r2SCAN meta-GGA run on Al4P2AsSb(11-20) slab (space group R3m, no. 160), 8.1 Å thick film finished: calculated energy band gap = 1.23 eV
DFT (PBE) run on MgHg2S2Se(11-20) slab (space group P3m1, no. 156), 6.3 Å thick film (remark: doubtful: it includes the strain energy of another functional's geometry) finished: surface energy per unit area = 0.34 J m-2
optB88-vdW run on BN (space group P-6m2), sheet, 1 layer finished: E_vac − E_VBM = 6.00 eV
DFT (PBEsol) run on GaAlP2 (space group I-42d) finished: a-axis lattice constant = 5.459 Å, c-axis lattice parameter = 10.90 Å
HSEsol run on ordered Ge0.5Si2.5N4 (space group Pm, no. 6), neutral nitrogen vacancy defect (site 6 of 8), periodic cell with 28 atoms (remark: doubtful) finished: calculated widest DOS gap near the Fermi level EF = 2.388 eV, M_tot per cell = 0.021 Bohr magnetons, largest local spin magnetic moment μ_spin = 0.002 Bohr magnetons
PBE+D3(BJ) run on CuClBr (space group Cm), sheet, 1 layer finished: average nearest-neighbor distance = 2.329 Å, thickness excluding van der Waals radii = 2.902 Å, a-axis lattice constant = 3.351 Å, length of lattice vector b = 7.104 Å
DFT-LDA run on CuAu-ordered InGaP2 (space group P-4m2), Si substituting for Ga, 25% Si finished: calculated widest DOS gap near the Fermi level EF = 0.672 eV, calculated gap between the highest occupied and lowest unoccupied levels = 0.000 eV; vs measured: undoped InGaP2 (alloy, F-43m): band gap = 1.9 eV (295 K)
DFT (PBE) run on MgAg (space group C2/m, no. 12) finished: volume = 18.8 Å³ per atom; vs measured: MgAg (Pm-3m): volume = 17.64 Å³/atom (diffraction)
DFT (PBE) run on bcc Fe(001) slab (space group Im-3m, no. 229), 17.0 Å thick film finished: net spin moment = 2.39 μB per atom
r2SCAN meta-GGA run on alpha-quartz GeO2 (space group P3121) finished: calculated energy band gap = 4.07 eV; vs measured: band gap = 6.6 eV (hexagonal, quartz type)
PW91 run on ordered Sn0.5Ge0.5(0001) slab (space group R-3m, no. 166), H-terminated 21.2 Å slab finished: workfunction = 4.51 eV
HSE06 hybrid DFT run on Ba2HfZrO6 (space group P4/mmm), neutral Hf-on-Ba antisite, 30-atom cell (remark: doubtful: the moment doesn't fit the electron count, so bands are partly filled on this k-mesh) finished: calculated widest DOS gap near the Fermi level EF = 2.913 eV, calculated gap between the highest occupied and lowest unoccupied levels = 0.000 eV, M_tot per cell = 1 Bohr magnetons, largest local spin magnetic moment μ_spin = 0.524 Bohr magnetons
SevenNet-0 (machine-learned potential) run on Li4AlTaO6(010) slab (space group Amm2, no. 38), 5.2 Å thick film finished: surface energy per unit area = 0.48 J m-2
PBE+D3(BJ) run on WSnSe4 (space group P-6m2), In substituting for Sn, 1 in 4 finished: DOS within ~0.4 eV of EF = 0.272 states/eV per atom
DFT (PBE) run on α-cristobalite GaPO4(110) slab, 5.0 Å thick film finished: E_vac − E_VBM = 8.14 eV
DFT (PBE) run on ordered Mg0.5Zn0.5O (space group Ama2, no. 40) finished: E_form = -2.03 eV atom⁻¹
HSE06 hybrid DFT run on 4H-SnS2, free-standing 2D crystal, 3-layer finished: calculated smallest direct gap = 2.401 eV; vs measured: bulk SnS2 (P-3m1): smallest direct gap = 2.88 eV (optical measurement)
DFT (PBEsol) run on KSbO3(11-20) slab (space group R-3, no. 148), 5.5 Å thick film finished: electron affinity = 3.50 eV
DFT (PBE) run on cubic ZnTe(110) slab, 4.3 Å thick film finished: E_vac − E_VBM = 5.26 eV; vs measured: ionisation energy = 5.76 eV ((110) face)
DFT (PBEsol) run on Ta3CrSe8, As substituting for Se (site 3 of 4) in a sheet, 1 in 24 finished: DOS within ~0.4 eV of EF = 0.315 states/eV per atom, electron spin polarization in an energy window around EF = -21.73 %, largest local spin magnetic moment μ_spin = 1.851 Bohr magnetons
r2SCAN meta-GGA run on alpha-BiB3O6 finished: a-axis lattice constant = 7.129 Å, length of lattice vector b = 5.030 Å, c-axis lattice parameter = 6.544 Å; vs measured: a = 7.116, b = 4.993, c = 6.508 Å (monoclinic, crystal structure from earlier work, on the paper's own axes)
r2SCAN meta-GGA run on FeB-type HfSi (space group Pnma), (100) surface, 13.7 Å film finished: workfunction = 2.67 eV
DFT (PBE) run on tetragonal AgGaS2(110) slab, 6.1 Å thick film finished: surface energy per unit area = 0.35 J m-2
RPBE run on ordered Mg0.75Cd0.25O (space group P-43m, no. 215) (remark: doubtful) finished: directionally averaged hole effective mass (harmonic mean) = 1.536 m0